brownmillerite-type Sr2In2O5, +2.4% (100) biaxial strain | DD-PBE0 | calculated smallest direct gap: 3.094 eV
InAlBP3 in Cm, lattice parameters set to InAlBAs3 values | r²SCAN+D3(BJ)-ATM | calculated smallest direct gap: 1.154 eV
cesium trichlorostannate in I4/mcm | DFT (LDA) | calculated smallest direct gap: 0.520 eV [expt.: CsSnCl3 (cubic perovskite, Pm-3m): band gap = 2.83 eV (powder, 300 K, UV-visible diffuse reflectance)]
CsMg4Bi3 in P4/mmm | hybrid DFT (HSE06) | calculated smallest direct gap: 1.242 eV
Na2CsNbO4 in I-42m | HISS | calculated smallest direct gap: 6.282 eV
HgZnSe2 in Pmn2_1 | evGW@r²SCAN | calculated smallest direct gap: 0.634 eV
Sr4CaS5 in I4/mmm | hybrid DFT (HSE06) | calculated smallest direct gap: 3.495 eV | hole mass (harmonic mean over directions): 0.533 m_e | shear modulus (Hill average): 35.42 GPa | Young's modulus (Hill average): 86.83 GPa | elastic constant C11: 97.40 GPa | elastic constant C12: 40.22 GPa
ZrS2 in R-3m | DSH | calculated smallest direct gap: 2.747 eV
ZnHgTi2O6 in R3, +2.4% [0001] uniaxial strain, lateral dimensions fixed | HSEsol | calculated smallest direct gap: 3.849 eV
CsZnP in P63/mmc | hybrid DFT (HSE06) | calculated smallest direct gap: 1.444 eV
MgHgZnSe3 in P3m1, -1% (11-20) biaxial strain | hybrid DFT (HSE06) | calculated smallest direct gap: 1.192 eV | energy relative to the unstrained cell: 1.439 meV/atom | mean in-plane stress, positive in tension: -0.876 GPa
CaClI in C2/m, +3% [001] uniaxial strain, lateral dimensions fixed | HSE06+D3 | calculated smallest direct gap: 5.361 eV | energy relative to the unstrained cell: 2.952 meV/atom | uniaxial stress, positive in tension: 0.953 GPa
MgRuGe2O6 in C2/m | HSE03 (remark: doubtful) | calculated smallest direct gap: 1.525 eV
NaSbSSe in R3m, lattice parameters set to NaIrSSe values | LMBJ | calculated smallest direct gap: 1.312 eV
Mg2Zn3CdS2Se4 in P1, -1.5% (100) biaxial strain | hybrid DFT (HSE06) | calculated smallest direct gap: 2.851 eV | energy relative to the unstrained cell: 3.707 meV/atom | mean in-plane stress, positive in tension: -1.680 GPa
Ga4Te3Se in Pm, applied [100]–[010] shear of +3% | RS-DDH | calculated smallest direct gap: 1.220 eV